DFT results

Crystal & Symmetry & Functional & Volume [Å³/atom] & measured \\
\hline
Hg$_{2}$CdSeS$_{2}$ & Imm2, orthorhombic & r2SCAN+rVV10 & 26.5 & - \\
Bi$_{4}$Ru$_{6}$O$_{19}$ & P1, triclinic & r2SCAN meta-GGA & 12.5 & - \\
AcFe$_{4}$Al$_{8}$ & I4/mmm, tetragonal & r2SCAN meta-GGA & 15.7 & - \\
Mg$_{4}$CoNi$_{2}$C$_{5}$ & P$\bar{1}$, triclinic & r2SCAN+rVV10 & 12.6 & - \\
TiAg$_{2}$ & P4/nmm, tetragonal & r2SCAN meta-GGA & 17.2 & - \\
La$_{5}$Bi$_{4}$Se & Immm, orthorhombic & r2SCAN meta-GGA & 35.3 & - \\
Fe$_{5}$B$_{6}$ & Cmmm, orthorhombic & r2SCAN meta-GGA & 7.8 & - \\
CuHg$_{2}$BS$_{4}$ & I$\bar{4}$, tetragonal & r2SCAN+rVV10 & 19.0 & - \\
rock-salt YP & Fm$\bar{3}$m, cubic & r2SCAN meta-GGA & 22.9 & volume 22.57 Å³/atom (diffraction) \\
Sc$_{4}$FeAl$_{3}$ & Im$\bar{3}$m, cubic & r2SCAN meta-GGA & 18.7 & - \\
Ca$_{3}$Si$_{2}$P$_{4}$ & P2$_{1}$/c, monoclinic & r2SCAN+rVV10 & 21.6 & - \\
spinel MnFe2O4 & Fd-3m & r2SCAN meta-GGA & 10.8 & volume 10.96 Å³/atom (diffraction) \\
CaTlPb$_{2}$ & P4$_{2}$/mmc, tetragonal & r2SCAN meta-GGA & 29.2 & - \\
BaThN$_{2}$ & P6$_{3}$/mmc, hexagonal & r2SCAN meta-GGA & 19.6 & - \\
TiS$_{5}$ & Cmcm, orthorhombic & rev-vdW-DF2 & 20.2 & - \\
HfSb & P213 & r2SCAN meta-GGA & 22.1 & - \\
BeZnGe$_{2}$As$_{4}$ & I$\bar{4}$, tetragonal & r2SCAN meta-GGA & 21.2 & - \\
Cu$_{4}$Al & P2$_{1}$3, cubic & r2SCAN meta-GGA & 12.2 & - \\
KCu$_{2}$TaSe$_{4}$ & Ama2, orthorhombic & r2SCAN meta-GGA & 26.3 & volume 25.52 Å³/atom (diffraction) \\
Ag$_{2}$InBS$_{4}$ & I$\bar{4}$, tetragonal & HSE06 hybrid DFT & 20.3 & - \\
BaGdCo2O5 & P4/mmm & r2SCAN meta-GGA & 12.7 & - \\
PaSc3Ru3 & R3m & r2SCAN meta-GGA & 19.1 & - \\
HgAs2 & P-3m1 & r2SCAN+rVV10 & 26.9 & - \\
BaHf(PO$_{4}$)$_{2}$ & C2/m, monoclinic & r2SCAN meta-GGA & 14.9 & - \\
ordered Hg$_{0.5}$Cd$_{0.25}$Zn$_{0.25}$S & I$\bar{4}$2m, tetragonal & r2SCAN meta-GGA & 24.0 & - \\
Zr$_{6}$ReBi$_{2}$ & P$\bar{6}$2m, hexagonal & r2SCAN meta-GGA & 22.8 & - \\
K$_{2}$SnAs$_{2}$S$_{6}$ & P$\bar{3}$, trigonal & r2SCAN+rVV10 & 25.2 & volume 25.59 Å³/atom (293 K, diffraction) \\
EuCd$_{2}$I$_{6}$ & P$\bar{3}$1m, trigonal & r2SCAN+rVV10 & 38.9 & - \\
Li2In2SiS6 & Cc & r2SCAN meta-GGA & 22.3 & volume 21.87 Å³/atom (296 K, diffraction) \\
DyInO3 & P63cm & HSE06 hybrid DFT & 13.9 & - \\
Ba$_{3}$(BO$_{3}$)As & P6$_{3}$/mmc, hexagonal & r2SCAN meta-GGA & 23.1 & volume 22.50 Å³/atom (diffraction) \\
Sn$_{3}$GeO$_{5}$ & P2$_{1}$, monoclinic & r2SCANh & 16.4 & - \\